formula, symmetry, system, measured, functional, remark, result
ordered Ge1.5Si1.5N4, #6, -, -, GGA-PBEsol, -, calculated smallest direct gap 3.345 eV
SnPbGeSi3N8, #6, +1% equibiaxial strain in (001), -, PET-MAD-S 1.6 (machine-learned potential), -, volume 12.8 Å³ per atom
wurtzite BeSe, P63mc, +3% biaxial strain in the (0001) plane, "unstrained BeSe (adamantine, F-43m): band gap = 4.3 eV (300 K)", GW (G0W0@PBE), -, calculated band gap 4.44 eV
ordered In0.5Al0.5Bi, #160, at the lattice parameters of InAlSb2, -, GGA-PBEsol, -, shear modulus (Hill average) 17.16 GPa; Young's modulus (Hill average) 46.83 GPa; elastic constant C11 83.90 GPa; elastic constant C12 47.57 GPa; elastic constant C13 41.69 GPa; elastic constant C33 89.83 GPa
BiSbS3, #160, uniaxial [1-100] strain of +1.5%, -, PBE+D3(BJ), -, mean transverse strain -0.491 %
Ni2BiBr, P-4m2, -, -, PET-OMat-S (machine-learned potential), -, formation energy 0.21 eV per atom
ordered HfS0.5Se1.5, #156, -, -, DFT-LDA, -, volume 22.6 Å³ per atom
ordered Ge0.1875Si0.8125, #8, uniaxial [100] strain of +2%, -, GGA-PBE, -, mean electron effective mass 0.31 electron masses
Mg2CdZnO4, #123, -3% equibiaxial strain in (001), -, SevenNet-l3i5 (machine-learned potential), -, lowest optical phonon at the zone centre (negative if imaginary) -101.5 cm⁻¹
In3SbP2, #119, -1% equibiaxial strain in (110), "In3SbP2 (alloy, F-43m): highest zone-centre phonon = 295 cm⁻¹ (film, room-temperature Raman scattering)", PET-OMat-S (machine-learned potential), without LO-TO splitting, highest zone-center phonon frequency 285 cm⁻¹
SrCaVO4, #107, uniaxial [001] strain of -0.8%, -, revPBE, -, density of states within about 0.2 eV of the Fermi level 0.321 states/eV per atom; spin polarisation near the Fermi level 84.09 %; largest spin moment on one atom 0.763 μB
CuAl3, #123, -, -, PET-OMat-S (machine-learned potential), -, volume 14.9 Å³ per atom